Calculated properties

- Sc2Zn3O6 [R3m]: GGA-PBEsol directional harmonic mean hole mass ⟨1/m_h*⟩⁻¹ 1.017 m_e, arithmetic mean of the Voigt and Reuss shear moduli 51.54 GPa, Hill-averaged Young's modulus 139.2 GPa, elastic tensor component C11 245.3 GPa, elastic tensor component C12 148.6 GPa
- PtF4 [Fdd2]: GGA-PBEsol unit-cell parameter a 9.316 Å, lattice parameter b 9.480 Å, volumetric mass density 6.919 g/cc, nearest-neighbor distance averaged over all atoms 1.914 Å; vs measured: a = 9.284, b = 9.59, c = 5.712 Å (293 K, diffraction, on the paper's own axes), density = 7.08 g/cm³
- Ga2MgGeN4 [I-4]: HSE calculated smallest valence-to-conduction band gap at the same k-point 3.304 eV
- BiIrZr [F-43m]: RPA@r²SCAN formation energy per atom -0.75 eV atom⁻¹
- wurtzite CdS: GGA-PBEsol softest optical mode frequency at q = 0 (negative if unstable) 41.82 cm^-1
- SnGa2MgAs4 [I-42m]: GGA-PBEsol directional harmonic mean hole mass ⟨1/m_h*⟩⁻¹ 0.072 m_e, arithmetic mean of the Voigt and Reuss shear moduli 29.14 GPa, Hill-averaged Young's modulus 75.08 GPa, elastic tensor component C11 83.20 GPa, elastic tensor component C12 46.11 GPa
- orthorhombic SiSe2 [Ibam], at 1 GPa: HSE06+D3(BJ) calculated smallest valence-to-conduction band gap at the same k-point 2.809 eV
- HgMg7O8 [Pmmm]: HSE calculated smallest valence-to-conduction band gap at the same k-point 3.851 eV
- CeSnO4 [P4/mmm], -4.5% biaxial strain in the (001) plane: rVV10+U+SOC V/N 12.0 A^3/atom
- AlIn3S6 [Cm]: HSE calculated electronic band gap 2.91 eV
- MgInAlSe4 [I-4]: r²SCAN calculated electronic band gap 2.37 eV
- CdPt2Ca2 [C2/m]: r²SCAN density of electronic states g(E) within roughly 0.4 eV on either side of the Fermi level 0.390 states/eV per atom
- rock-salt InP [Fm-3m], -2.25% axial strain along [111] at fixed cross-section: GGA-PBEsol (remark: without LO-TO splitting) ω_max(Γ) 187 cm^-1; vs measured: InP (F-43m): highest zone-centre phonon = 304 cm⁻¹ (at room temperature, by Raman scattering, on a single crystal)
- Cu2CsCl2I [P21/m]: vdW-DF-cx V/N 27.4 A^3/atom
- Ga6Ru2CaLi3 [R3m]: optB88-vdW (remark: doubtful: it includes the strain energy of another functional's geometry) energy of mixing ΔE_mix (reference states: Ca2RuGa3 and Li2RuGa3, both in space group R-3m) 3.000 meV atom⁻¹
- Ru5Ti [Cmmm]: GGA-PBEsol softest optical mode frequency at q = 0 (negative if unstable) 111.2 cm^-1
- CdMgSTe [R3m]: r²SCAN softest optical mode frequency at q = 0 (negative if unstable) 53.42 cm^-1, average κ_L at room temperature 7.194 W m-1 K-1, κ_L perpendicular to c at room temperature 8.255 W m-1 K-1, average κ_L at room temperature (isotopically pure) 7.428 W m-1 K-1
- IrRuTi4Si4 [C2/m]: HSE longitudinal sound speed in the polycrystalline material 6.967 km/s, transverse sound velocity v_t of the polycrystalline aggregate 3.859 km/s, Debye characteristic temperature from elastic data 524.4 K
- TiP-type ZrAs: HSE calculated electronic band gap 0.00 eV; vs measured: band gap = 0 eV (metallic, no gap)
- AlBP2 [P3m1], +1.5% strain applied along the [1-100] axis: GGA-PBEsol V/N 15.9 A^3/atom
- Heusler Zn2AgAu, fixed ScAgZn2 cell: HSE density of electronic states g(E) within roughly 0.2 eV on either side of the Fermi level 0.213 states/eV per atom, ⟨v_F⟩ 16.30 10⁵ m/s
- CsNaLiF3 [I4mm]: r²SCAN ω_max(Γ) of the simulation cell 481.0 cm^-1
- InSc [P4/mmm]: SCAN product of resistivity and electron mean free path along the c direction 14.14 10⁻¹⁶ Ω m²
- HgRb4P2 [R-3m]: HSE calculated smallest valence-to-conduction band gap at the same k-point 1.499 eV, directional harmonic mean hole mass ⟨1/m_h*⟩⁻¹ 1.978 m_e, arithmetic mean of the Voigt and Reuss shear moduli 7.46 GPa, Hill-averaged Young's modulus 19.29 GPa, elastic tensor component C11 26.72 GPa, elastic tensor component C12 9.79 GPa
- IrIn6 [P4/mmm]: r²SCAN softest optical mode frequency at q = 0 (negative if unstable) 13.06 cm^-1
- MnTi3Ba2As4O2 [Fmmm]: r²SCAN (remark: doubtful) arithmetic mean of the Voigt and Reuss shear moduli 28.96 GPa, Hill-averaged Young's modulus 77.11 GPa, ω_max(Γ) of the simulation cell 516.2 cm^-1, Poisson's ratio (Voigt–Reuss–Hill average) 0.331, longitudinal sound speed in the polycrystalline material 4.534 km/s, transverse sound velocity v_t of the polycrystalline aggregate 2.278 km/s
- VS2 [R3m], -3.6% axial strain along [1-100] at fixed cross-section: SCAN+rVV10 total magnetic moment per atom 0.32 Bohr magnetons per atom
- Ga3V2Nb [C2/m]: HSE formation energy per atom -0.32 eV atom⁻¹
- HfTaNbC3 [Imm2], -1.5% uniaxial strain along [100]: r²SCAN softest optical mode frequency at q = 0 (negative if unstable) 133.4 cm^-1
- AuPS2 [Pm], +1% biaxial strain parallel to (100): rVV10 V/N 23.0 A^3/atom
- Nb3S2 [I4/mmm]: vdW-DF2 density of electronic states g(E) within roughly 0.4 eV on either side of the Fermi level 0.599 states/eV per atom
- 1T-TiTe2, +1.5% strain applied along the [1-100] axis: rVV10 (remark: without LO-TO splitting) ω_max(Γ) 248 cm^-1